Computed values

- Nb-Co-Al compound Nb2Co2Al (No. 12): PBEsol+DMFT computed bandgap 0.00 eV
- Pd5Se2 (C2/c): HSE06 computed bandgap 0.00 eV
- La2ZrScBiSb (Imm2): vdW-DF-cx computed bandgap 0.00 eV
- HfTiCu (P4/mmm): HSE06 computed bandgap 0.00 eV
- Mg4Ge2SnSiN8 (No. 5): N12-SX computed bandgap 3.94 eV
- barium lead fluoride (Ba2PbF6) (No. 71): HISS computed bandgap 6.94 eV
- Y-Ni-Ga compound YNiGa (No. 62), (010) slab, 6.4 Å thin film: HSE12 computed bandgap 0.00 eV
- cesium potassium sodium iodide (Cs2KNa3I6) (No. 8): PBEsol computed bandgap 3.49 eV
- Fe-Co-Al compound FeCo5Al6 (No. 65), (010) slab, 12.0 Å thin film: HSE06 computed bandgap 0.00 eV
- La-Ag-Cu compound La8AgCu2 (No. 12), (110) slab, 14.8 Å thin film: HISS computed bandgap 0.00 eV
- Sc-Ir-Cu compound Sc3Ir2Cu (No. 123), (110) slab, 6.7 Å thin film: HSE06 computed bandgap 0.00 eV
- Mn-Ir compound MnIr3 (No. 194): SCAN+rVV10 (remark: not the ground state) computed bandgap 0.00 eV
- NaMnSi2O6 (No. 15), (110) slab, 12.6 Å thin film: HSE06 computed bandgap 2.37 eV
- strontium lanthanum silver selenide (SrLaAgSe3) (No. 11): vdW-DF3-opt2 computed bandgap 1.14 eV
- InBP2 (No. 156), (11-20) slab, 3.6 Å thin film: PBEsol computed bandgap 0.98 eV
- Au2Al (Cmc21), (010) surface, 8.9 Å film: HISS computed bandgap 0.00 eV [measured: bulk Au2Al (phase not stated): band gap = 0 eV (metallic, no gap)]
- scandium tantalum sulfide (ScTaS4) (No. 10), freestanding sheet, N = 2 layers: r2SCAN-L computed bandgap 0.35 eV
- indium selenide (InSe2) (No. 12): LDA computed bandgap 0.00 eV
- sodium cadmium phosphide (NaCdP) (No. 216): HSE06 computed bandgap 0.84 eV
- InGa2TeSe2 (Cm), sheet, 1 layer: PBE0@PBE computed bandgap 2.67 eV
- zinc lead fluoride (ZnPbF6) (No. 148), (10-10) slab, 4.6 Å thin film: r²SCAN computed bandgap 0.58 eV
- CdGeAs2 (cadmium germanium diarsenide) (No. 115): WC computed bandgap 0.00 eV [measured: CdGeAs2 (I-42d): band gap = 0.57 eV]
- Mg2ZnO3 (C2/c): ωB97X computed bandgap 9.44 eV
- calcium iron silicide (CaFe2Si2) (No. 69): PBEsol computed bandgap 0.00 eV